DFT results

monoclinic Ti7NiSi8 (Pm, monoclinic); r2SCAN; a-axis lattice constant: 6.375 Å; lattice parameter b: 3.634 Å; lattice parameter c: 9.978 Å; mass per unit volume: 4.446 g/cc; average nearest-neighbor distance ⟨dNN⟩: 2.451 Å; lattice parameter β (conventional cell): 92.13 deg
monoclinic PtNi3GeSi3 (Pm, monoclinic), +1.5% uniaxial strain along [001]; PBE; a-axis lattice constant: 5.295 Å; lattice parameter b: 3.450 Å; lattice parameter c: 5.914 Å; mass per unit volume: 8.117 g/cc; average nearest-neighbor distance ⟨dNN⟩: 2.345 Å; shortest Ge–neighbor distance in the first coordination shell: 2.329 Å
trigonal WMo3S7Te (P3m1, trigonal); PBE+D3(BJ); a-axis lattice constant: 3.190 Å; lattice parameter c: 24.60 Å; mass per unit volume: 6.311 g/cc; average nearest-neighbor distance ⟨dNN⟩: 2.431 Å; shortest Te–neighbor distance in the first coordination shell: 2.698 Å; largest Te–ligand distance in the first coordination shell: 2.698 Å
monoclinic Sr2ZnWO6 (P21/c, monoclinic), +1% biaxial strain in the (001) plane; LDA; a-axis lattice constant: 5.617 Å; lattice parameter b: 5.604 Å; lattice parameter c: 9.562 Å; mass per unit volume: 7.090 g/cc; average nearest-neighbor distance ⟨dNN⟩: 2.043 Å; shortest O–neighbor distance in the first coordination shell: 1.913 Å; vs measured: Sr2ZnWO6 (P21/c): a = 5.632 Å (powder XRD, on the paper's own axes)
monoclinic SnSiO3 (Cm, monoclinic); PBEsol (remark: doubtful); a-axis lattice constant: 13.96 Å
Rb3KCr2O5 (C2/c); PBE+U; a-axis lattice constant: 7.589 Å; lattice parameter b: 17.32 Å; lattice parameter c: 7.041 Å; lattice parameter β (conventional cell): 100.6 deg
orthorhombic PbB2CGe (Ima2, orthorhombic); PBEsol; a-axis lattice constant: 8.712 Å; lattice parameter b: 6.452 Å; lattice parameter c: 5.591 Å; mass per unit volume: 6.625 g/cc; average nearest-neighbor distance ⟨dNN⟩: 1.896 Å; shortest Ge–neighbor distance in the first coordination shell: 1.983 Å
Sn2GeSi (Pmm2), +0.75% biaxial strain in the (001) plane; PBEsol; a-axis lattice constant: 4.262 Å; lattice parameter b: 4.318 Å; lattice parameter c: 6.044 Å; mass per unit volume: 5.049 g/cc; average nearest-neighbor distance ⟨dNN⟩: 2.559 Å; shortest Si–neighbor distance in the first coordination shell: 2.494 Å
trigonal In6P2As3Sb (P3m1, trigonal), +2% biaxial strain in the (0001) plane; r2SCAN; a-axis lattice constant: 4.057 Å; lattice parameter c: 19.83 Å; mass per unit volume: 6.445 g/cc; average nearest-neighbor distance ⟨dNN⟩: 2.804 Å; shortest Sb–neighbor distance in the first coordination shell: 3.085 Å; largest Sb–ligand distance in the first coordination shell: 3.126 Å
HfTiSi4 (Amm2); PBEsol; a-axis lattice constant: 3.598 Å; lattice parameter b: 3.585 Å; lattice parameter c: 13.88 Å; mass per unit volume: 6.284 g/cc; average nearest-neighbor distance ⟨dNN⟩: 2.521 Å
Zn2V3CoO8 (Cmc21); PBE+U; a-axis lattice constant: 5.919 Å; lattice parameter b: 10.49 Å; lattice parameter c: 10.00 Å
orthorhombic Cs2LiVS4 (Fddd, orthorhombic); PBEsol; a-axis lattice constant: 5.805 Å; lattice parameter b: 13.63 Å; lattice parameter c: 24.03 Å; mass per unit volume: 3.156 g/cc; average nearest-neighbor distance ⟨dNN⟩: 2.517 Å; shortest Cs–neighbor distance in the first coordination shell: 3.510 Å; vs measured: a = 5.832, b = 13.61, c = 24.177 Å (X-ray diffraction, on the paper's own axes)
monoclinic Pt2Ni6GeSi3 (Pm, monoclinic); PBEsol; a-axis lattice constant: 5.319 Å; lattice parameter b: 3.738 Å; lattice parameter c: 7.181 Å; mass per unit volume: 10.46 g/cc; average nearest-neighbor distance ⟨dNN⟩: 2.316 Å; lattice parameter β (conventional cell): 90.42 deg
monoclinic WGeSi (C2/m, monoclinic), +2.4% biaxial strain in the (010) plane; r2SCAN; a-axis lattice constant: 12.96 Å; lattice parameter b: 3.232 Å; lattice parameter c: 8.839 Å; mass per unit volume: 10.67 g/cc; average nearest-neighbor distance ⟨dNN⟩: 2.640 Å; shortest Ge–neighbor distance in the first coordination shell: 2.661 Å
InGaPSb (Pm), -0.75% biaxial strain in the (001) plane; PBE; a-axis lattice constant: 7.035 Å; lattice parameter b: 4.238 Å; lattice parameter c: 7.481 Å; mass per unit volume: 5.022 g/cc; average nearest-neighbor distance ⟨dNN⟩: 2.526 Å; shortest Ga–neighbor distance in the first coordination shell: 2.395 Å
monoclinic Ge6SeTe5 (Cm, monoclinic), +1% biaxial strain in the (001) plane; r2SCAN; a-axis lattice constant: 7.815 Å; lattice parameter b: 4.192 Å; lattice parameter c: 20.24 Å; mass per unit volume: 5.779 g/cc; average nearest-neighbor distance ⟨dNN⟩: 2.751 Å; shortest Ge–neighbor distance in the first coordination shell: 2.583 Å
hexagonal GaNbC2 (P63mc, hexagonal), +3% biaxial strain in the (11-20) plane; PBEsol; a-axis lattice constant: 3.511 Å; lattice parameter c: 10.59 Å; mass per unit volume: 5.641 g/cc; average nearest-neighbor distance ⟨dNN⟩: 2.032 Å; shortest Ga–neighbor distance in the first coordination shell: 2.075 Å; largest Ga–ligand distance in the first coordination shell: 2.160 Å
hexagonal ErNdNiP2 (P63mc, hexagonal); PBE; a-axis lattice constant: 3.986 Å; lattice parameter c: 14.39 Å
orthorhombic Mg2CdZn2O5 (Imm2, orthorhombic); r2SCAN; a-axis lattice constant: 3.283 Å; lattice parameter b: 3.286 Å; lattice parameter c: 23.39 Å; mass per unit volume: 4.894 g/cc; average nearest-neighbor distance ⟨dNN⟩: 1.995 Å
trigonal CrCuSeTe (P3m1, trigonal); PBEsol; a-axis lattice constant: 3.879 Å; lattice parameter c: 5.737 Å; mass per unit volume: 7.154 g/cc; average nearest-neighbor distance ⟨dNN⟩: 2.631 Å; shortest Te–neighbor distance in the first coordination shell: 2.704 Å; largest Te–ligand distance in the first coordination shell: 2.706 Å
LaRuSi (P4/nmm), -3% biaxial strain in the (001) plane; PBEsol; a-axis lattice constant: 4.083 Å; lattice parameter c: 7.234 Å; mass per unit volume: 7.381 g/cc; average nearest-neighbor distance ⟨dNN⟩: 2.619 Å; shortest Ru–neighbor distance in the first coordination shell: 2.383 Å; largest Ru–ligand distance in the first coordination shell: 2.383 Å; vs measured: unstrained LaRuSi (P4/nmm): a = 4.211, c = 7.078 Å (diffraction)
monoclinic TiNb4CN4 (C2/m, monoclinic), +3% uniaxial strain along [100]; r2SCAN; a-axis lattice constant: 10.65 Å; lattice parameter b: 3.069 Å; lattice parameter c: 7.644 Å; mass per unit volume: 7.534 g/cc; average nearest-neighbor distance ⟨dNN⟩: 2.159 Å; shortest N–neighbor distance in the first coordination shell: 2.131 Å
hexagonal InNbS4 (P-6m2, hexagonal), +1% uniaxial strain along [11-20]; PBE+D3(BJ); a-axis lattice constant: 3.396 Å; lattice parameter c: 11.97 Å; mass per unit volume: 4.633 g/cc; average nearest-neighbor distance ⟨dNN⟩: 2.542 Å; shortest Nb–neighbor distance in the first coordination shell: 2.486 Å; largest Nb–ligand distance in the first coordination shell: 2.493 Å
orthorhombic Sc2InGa3N6 (Amm2, orthorhombic); PBE; a-axis lattice constant: 4.497 Å; lattice parameter b: 4.500 Å; lattice parameter c: 13.10 Å; mass per unit volume: 6.239 g/cc; average nearest-neighbor distance ⟨dNN⟩: 2.113 Å